First-principles data

DFT-LDA run on ScSbSe [I4/mmm], on the lattice of ScAsSe (remark: doubtful: the k-mesh, or the interpolation on it, may be too coarse) finished: N(E) within ~0.2 eV of EF = 0.091 states/eV per atom
WC run on D019 Fe3Ga finished: N(E) within ~0.2 eV of EF = 0.808 states/eV per atom, spin polarization P close to the Fermi level = 19.63 %, maximum spin magnetic moment on a single atom = 2.119 μB [experimental value: Fe3Ga (Fm-3m): ordered moment = 2.5 μB (for Fe)]
r²SCAN+D3(BJ)-ATM+SOC run on W5Mo4 [No. 139], -3% isotropic strain within the (100) plane finished: N(E) within ~0.2 eV of EF = 0.462 states/eV per atom
PBEsol+DMFT run on NiAu [No. 129] finished: highest long-lived on-site d-electron moment in the paramagnetic (PM) phase = 0.383 μB, largest instantaneous d-shell magnetic moment = 1.026 μB, effective mass enhancement = 2.564
r2SCAN meta-GGA run on NaAg4Br5 [I4/mmm], +1.6% biaxial strain in the (001) plane finished: E_strain = 2.209 meV per atom, mean biaxial stress (tension positive) = 0.859 GPa
DFT (PBEsol) run on WFeIrRh [No. 119] finished: net magnetization = 0.6 μB per atom
evGW0+BSE run on CuBC4N4 [P-43m], -1.5% uniaxial strain along [001] finished: binding energy of the first direct exciton = 1.570 eV, lowest bright exciton energy = 4.386 eV, index of refraction at 589 nm (excitons included) = 1.812
r2SCAN meta-GGA run on In3AlAs2P2 [No. 156] finished: volume per atom = 26 Å³ per atom